Calculated properties

| formula | symmetry | case | expt. | method | remark | result |
|---|---|---|---|---|---|---|
| BaGa | R-3m | -1.5% uniaxial strain along [11-20] | - | r2SCAN meta-GGA | - | c 27.60 Å; D<sub>calc</sub> 4.409 g cm⁻³; mean NN distance 3.013 Å; shortest bond length from Ba to its first coordination sphere 3.482 Å; longest Ba bond length in the first coordination shell 3.521 Å; mean ε<sub>trans</sub> 0.215 % |
| tetragonal ordered ZrAl<sub>0.5</sub>In<sub>0.5</sub> | #139 | - | - | DFT (PBEsol) | - | ΔE<sub>f</sub> -0.41 eV/atom |
| YRh2Zn3 | P6/mmm | - | - | r2SCAN meta-GGA | - | N(E) within ~0.2 eV of E<sub>F</sub> 0.508 states/eV per atom; ħω_p (directional average) 4.921 eV; unscreened plasma energy in the basal plane 4.241 eV; ħω_p,c 6.055 eV; ρ<sub>0λ</sub> averaged over transport directions 12.30 10⁻¹⁶ Ω m²; ρλ perpendicular to the c-axis 15.38 10⁻¹⁶ Ω m² |
| ZnO | P63mc | -1% biaxial strain in the (11-20) plane | - | PET-MAD-S 1.6 (machine-learned potential) | without LO-TO splitting | ω<sub>max</sub>(Γ) 563 1/cm |
| SrRuO3 | I4/mcm | +2% uniaxial strain along [001] | unstrained SrRuO3 (Pnma): band gap 0 eV (a metal, no gap) | HSE06 hybrid DFT | - | calculated electronic band gap 0.00 eV |
| monoclinic ordered Hf<sub>0.75</sub>Zr<sub>0.25</sub>Se<sub>1.5</sub>Te<sub>0.5</sub> | #10 | - | - | vdW-DF-C09 | - | N(E) within ~0.4 eV of E<sub>F</sub> 0.195 states/eV per atom |
| HfMoCu | P4/nmm | - | - | PET-MAD-S 1.6 (machine-learned potential) | without LO-TO splitting | ω<sub>max</sub>(Γ) 236 1/cm |
| ScIrRhSi2 | I-4m2 | - | - | r2SCAN meta-GGA | - | N(E) within ~0.2 eV of E<sub>F</sub> 0.366 states/eV per atom |
| tetragonal ScZr<sub>4</sub>TaSi<sub>4</sub> | #83 | - | - | r2SCAN meta-GGA | - | bulk resistivity at room temperature 59.3 micro-ohm cm |
| trigonal Ga<sub>3</sub>Al<sub>2</sub>BP<sub>6</sub> | #156 | - | - | GFN1-xTB (tight binding) | - | cell volume per atom 20.4 Å^3/atom |
| monoclinic Ta<sub>10</sub>VMo | #12 | - | - | PET-OMat-S (machine-learned potential) | - | lowest q = 0 optical phonon frequency ν<sub>opt</sub> (minus sign if imaginary) 77.38 1/cm |
| rhombohedral ordered ScSe<sub>0.5</sub>Te<sub>0.5</sub> | #166 | - | - | r2SCAN meta-GGA | - | bulk resistivity at room temperature 72.5 micro-ohm cm |